Simulation summary

Within vdW-DF2, trigonal SrBa$_2$Sb$_2$ [No. 164] is found to have a cell volume per atom of 46 Å³ per atom.
Within BEEF-vdW, Mg5SSe4 [I4/mmm] is found to have a cell volume per atom of 20 Å³ per atom.
Within PET-MAD-S 1.6+D3(BJ) (machine-learned potential), Zn3SSe2 [Imm2] is found to have a cell volume per atom of 21 Å³ per atom.
rhombohedral TeS$_3$ [No. 167] was studied in PET-OMat-S (machine-learned potential), where its cell volume per atom equals 22 Å³ per atom.
hexagonal AlZnMg [No. 189] was studied in r2SCAN-L, where its cell volume per atom equals 17 Å³ per atom.
monoclinic Ga$_4$In$_3$PAs$_6$ [No. 8] was studied in GFN1-xTB (tight binding), where its cell volume per atom equals 24 Å³ per atom.
triclinic InAlCdSeTe$_3$ [No. 1] was studied in GGA-PBEsol, where its cell volume per atom equals 31 Å³ per atom.
Within OFR2, cubic perovskite MoBaO$_3$ is found to have a cell volume per atom of 13 Å³ per atom.
α-germanium(II) sulfide (+1.6% axial strain in the [001] direction) was studied in rVV10, where its cell volume per atom equals 22 Å³ per atom. In experiments on unstrained GeS (Pnma), the volume is 20.48 Å³/atom (diffraction).
Within GGA-PBEsol, tetragonal Lu$_8$Si$_5$C [No. 82] is found to have a cell volume per atom of 20 Å³ per atom.
Within BEEF-vdW, tetragonal CoFe$_2$Ge [No. 123] (under biaxial strain of +1% in the (100) plane) is found to have a cell volume per atom of 12 Å³ per atom.
trigonal Mg$_2$K$_2$Si$_2$O$_7$ [No. 162] was studied in GGA-PBEsol, where its cell volume per atom equals 11 Å³ per atom.
Within HSE, orthorhombic ScZrLa$_2$Ge$_2$ [No. 71] (at p = 8 GPa) is found to have a cell volume per atom of 23 Å³ per atom.
CuHfO3 [R3c] was studied in SevenNet-l3i5 (machine-learned potential), where its cell volume per atom equals 11 Å³ per atom.
MgAg3 [Pmmm] was studied in r²SCAN, where its cell volume per atom equals 18 Å³ per atom. Measurements on MgAg3 (Pm-3m) find a volume of 17.34 Å³/atom (diffraction).
Within HSE, trigonal HfScN [No. 156] is found to have a cell volume per atom of 16 Å³ per atom.
Within B1WC, tetragonal Al$_2$GaInP$_4$ [No. 82] is found to have a cell volume per atom of 21 Å³ per atom.
Within r²SCAN, TlAsSe2 [R3m] is found to have a cell volume per atom of 26 Å³ per atom. In experiments on TlAsSe2 (P21/c), the volume is 27.29 Å³/atom (293 K, diffraction).
tetragonal CuIr$_4$ [No. 87] was studied in DFT-LDA, where its cell volume per atom equals 13 Å³ per atom.
Within vdW-DF3-opt1, anticotunnite dilithium oxide (under biaxial strain of +2.4% in the (001) plane) is found to have a cell volume per atom of 8 Å³ per atom. When unstrained Li2O (Fm-3m) is measured, the volume is 8.19 Å³/atom (diffraction).
monoclinic BiSc$_3$Se$_4$Cl$_4$ [No. 8] was studied in r2SCAN+D3(BJ), where its cell volume per atom equals 26 Å³ per atom.
Pd3Pt3Ag2 [C2/m] was studied in r²SCAN, where its cell volume per atom equals 15 Å³ per atom.
full-Heusler SnNi$_2$Zr was studied in r²SCAN, where its cell volume per atom equals 15 Å³ per atom. In experiments on it, the volume is 15.45 Å³/atom (diffraction).
Within HSE, tetragonal AlCu$_3$ [No. 139] is found to have a cell volume per atom of 12 Å³ per atom.